First-principles data

N3Sc2Y [Immm]; MACE-MPA-0 (machine-learned potential); E_form: -1.8 eV atom⁻¹
CGeSiZr [R3m]; DFT-PBE; average volume per atom: 19 Å^3/atom
pyrargyrite (Ag3S3Sb); PET-OMat-S (machine-learned potential); average volume per atom: 24 Å^3/atom; vs experiment: volume 21.91 Å³/atom (diffraction)
GeI3K [Pm-3m]; PET-OMat-S (machine-learned potential); average volume per atom: 42 Å^3/atom
Cd3SSe2 [Imm2]; DFT-PBEsol; directional harmonic mean hole mass ⟨1/mh*⟩⁻¹: 0.169 m0
Ge4Si3Sn [P-4m2], -0.8% uniaxial strain along [001]; HSE06@PBE (remark: doubtful: the step to a band edge, which was taken from another method's bands, may not hold here); calculated minimum direct band gap: 0.865 eV
wurtzite GeSi [P6_3mc]; optB88-vdW; average volume per atom: 22 Å^3/atom
La2LuAlO6 [C2/m]; SevenNet-0 (machine-learned potential); E_form: -3.4 eV atom⁻¹
Mo6MnSe8 [R-3]; optB88-vdW (remark: doubtful); density of states within about 0.4 eV of the Fermi energy: 0.454 states/eV per atom; DOS spin polarization near EF: 13.27 %
HfPtS4 [P2/m]; GW (G0W0@PBE); calculated minimum direct band gap: 1.563 eV
Er3Cr3Ge2As [P21/m]; DFT-PBE (remark: 4f levels left out); calculated k-mesh bandgap (can be wider than the actual bandgap, values under 0.1 eV given as 0): 0.00 eV
Pt4Pd [R-3m]; PET-MAD-S 1.6 (machine-learned potential); elastic modulus C44: 21.51 GPa
B1 InSb; DFT (LDA); density of states within about 0.2 eV of the Fermi energy: 0.607 states/eV per atom; Fermi velocity averaged over the Fermi surface: 10.22 10⁵ m/s; Hill-averaged shear modulus GH: 18.35 GPa; VRH-averaged elastic modulus E: 49.96 GPa; elastic modulus C11: 130.0 GPa; elastic modulus C12: 25.19 GPa; vs experiment: InSb (zincblende, F-43m): shear modulus 24.2 GPa (isotropic polycrystal average), Young's modulus 61.9 GPa (isotropic polycrystal average)
GePtRuSi [P2_1]; DFT-PBEsol (remark: doubtful: it includes the strain energy of another functional's geometry); E_form: -0.5 eV atom⁻¹
τ-AlMn; DFT-r2SCAN; magnetization M: 1.3 μB/atom
AsIn2P [P-4m2], +3% biaxial strain in the (001) plane; DFT-PBE; out-of-plane strain ε⊥ for the (001) orientation: -3.280 %